Relaxed structures from a DFT study of Na on Hf's site in HfO2 (P21/c)

They can include metastable forms and reference structures, such as a clean host or a free molecule. Learned potentials proposed many of the starting structures, and made any amorphous part.

A periodic cell (Hf23NaO48, charge +1), relaxed in HSE06 with forces of up to 0.13 eV/Å left:
72
Lattice="5.9776 -5.1817 -5.2301 5.9776 5.1817 -5.2301 3.3847 0 10.4407" pbc="T T T"
O 8.402 0.795 -6.994
Hf 10.155 -0.243 -6.762
Hf 7.275 2.4 -6.315
O 8.949 -1.863 -5.88
O 10.812 1.242 -5.273
O 6.119 3.789 -5.264
O 6.269 -1.296 -5.127
O 11.349 -1.249 -5.109
O 8.009 1.789 -4.371
Hf 9.781 2.702 -4.155
Hf 4.718 -2.441 -4.122
Hf 9.905 -2.32 -4.104
Hf 6.864 0.198 -3.725
Hf 12.04 0.213 -3.706
O 7.936 -3.294 -3.357
O 8.639 -0.845 -3.441
O 5.301 1.284 -2.744
O 10.461 1.317 -2.711
O 5.188 -3.8 -2.554
O 5.798 -1.296 -2.529
O 10.926 -1.337 -2.51
O 5.64 3.749 -2.45
O 7.915 -3.851 -2.176
O 12.83 0.96 -1.92
O 2.457 0.86 -1.763
O 7.639 0.905 -1.847
Hf 4.18 -0.203 -1.553
Hf 9.318 -0.204 -1.538
Hf 14.501 -0.228 -1.535
Hf 6.282 -2.731 -1.09
Hf 6.42 2.368 -1.15
O 8.122 3.603 -0.9
O 3.059 -1.746 -0.783
O 8.083 -1.674 -0.831
O 4.859 1.26 -0.118
O 10.004 1.272 -0.139
O 5.344 -1.273 0.098
O 10.417 -1.264 0.09
O 7.266 -3.644 0.537
O 7.213 1.712 0.731
O 12.352 1.647 0.764
Hf 8.866 -2.396 0.993
Hf 8.915 2.801 1.053
Na 0.663 0.064 1.452
Hf 6.055 0.221 1.481
Hf 11.11 0.214 1.515
O 7.671 -0.962 1.807
O 7.72 4.242 1.831
O 2.618 -0.852 1.85
O 12.747 -0.945 1.867
O 9.565 -3.854 2.39
O 4.481 1.297 2.453
O 9.528 1.346 2.461
O 4.952 -1.348 2.708
O 9.978 -1.33 2.664
O 10.064 3.848 2.661
O 6.783 0.909 3.356
Hf 3.532 -0.245 3.716
Hf 8.45 -0.218 3.696
Hf 10.585 -2.753 3.974
Hf 5.64 -2.839 4.139
Hf 5.62 2.394 4.145
O 7.285 -1.678 4.465
O 7.184 3.592 4.472
O 9.183 -3.834 5.002
O 9.118 1.198 5.102
O 4.041 1.25 5.056
O 4.515 -1.27 5.306
O 6.343 1.688 5.999
Hf 8.048 2.821 6.303
Hf 5.176 0.192 6.731
O 6.858 -0.919 7.044

A periodic cell (Hf23NaO48, charge +1), relaxed in DD-RSH-CAM:
72
Lattice="5.9776 -5.1817 -5.2301 5.9776 5.1817 -5.2301 3.3847 0 10.4407" pbc="T T T"
O 8.415 0.811 -7.017
Hf 10.156 -0.236 -6.768
Hf 7.277 2.401 -6.316
O 8.943 -1.857 -5.867
O 10.822 1.25 -5.277
O 6.107 3.78 -5.265
O 6.258 -1.298 -5.125
O 11.34 -1.245 -5.104
O 8.025 1.762 -4.399
Hf 9.781 2.692 -4.166
Hf 4.714 -2.441 -4.124
Hf 9.906 -2.313 -4.103
Hf 6.869 0.195 -3.728
Hf 12.045 0.213 -3.706
O 8.634 -0.857 -3.425
O 7.938 -3.318 -3.334
O 5.313 1.28 -2.749
O 10.472 1.316 -2.717
O 5.199 -3.799 -2.554
O 5.789 -1.295 -2.528
O 10.919 -1.333 -2.507
O 5.628 3.743 -2.444
O 7.917 -3.863 -2.169
O 7.648 0.918 -1.863
O 12.834 0.966 -1.929
O 2.467 0.875 -1.781
Hf 4.179 -0.199 -1.557
Hf 9.315 -0.2 -1.54
Hf 14.495 -0.228 -1.534
Hf 6.288 -2.721 -1.09
Hf 6.427 2.369 -1.148
O 8.125 3.602 -0.882
O 3.049 -1.728 -0.769
O 8.078 -1.662 -0.818
O 4.869 1.263 -0.122
O 10.016 1.274 -0.142
O 5.336 -1.275 0.098
O 10.408 -1.266 0.092
O 7.266 -3.639 0.536
O 12.361 1.638 0.748
O 7.218 1.704 0.722
Hf 8.862 -2.393 0.994
Hf 8.91 2.8 1.053
Na 0.647 0.054 1.449
Hf 6.055 0.22 1.482
Hf 11.115 0.214 1.513
O 7.665 -0.965 1.818
O 7.715 4.237 1.842
O 12.743 -0.953 1.876
O 2.6 -0.868 1.864
O 9.575 -3.849 2.386
O 4.487 1.298 2.45
O 9.54 1.347 2.456
O 4.94 -1.345 2.71
O 9.97 -1.323 2.668
O 10.055 3.855 2.665
O 6.786 0.917 3.344
Hf 3.532 -0.247 3.726
Hf 8.445 -0.213 3.695
Hf 10.586 -2.746 3.969
Hf 5.644 -2.837 4.137
Hf 5.621 2.397 4.143
O 7.28 -1.67 4.475
O 7.177 3.597 4.481
O 9.194 -3.833 4.996
O 9.129 1.197 5.096
O 4.048 1.251 5.053
O 4.507 -1.27 5.31
O 6.349 1.677 5.984
Hf 8.042 2.815 6.303
Hf 5.178 0.191 6.733
O 6.851 -0.927 7.056
